Computed values

Within PBE0, YbF2 (space group Fm-3m) (no spin) is found to have a volume of 14.8 Å³/atom.
Within r2SCAN, KPdF₆ (space group R3̄) is found to have a volume of 14.0 Å³/atom.
K2S2O7 (space group C2) was studied in HSE06, where its volume equals 17.2 Å³/atom. When K2S2O7 (C2/c) is measured, the volume is 14.95 Å³/atom (diffraction).
Within r2SCAN, Ag₇ZrF₁₅ (space group Cm) is found to have a volume of 14.3 Å³/atom.
LiCaSb (space group Pnma) was studied in r2SCAN, where its volume equals 24.6 Å³/atom.
MgAl₃ZrN₅ (space group R3m) was studied in r2SCAN, where its volume equals 10.9 Å³/atom.
Within PBE, CaZn₂ (space group I4₁/amd) is found to have a volume of 22.8 Å³/atom.
Within HSE06, LuS₂ (space group P2₁/c) is found to have a volume of 19.2 Å³/atom.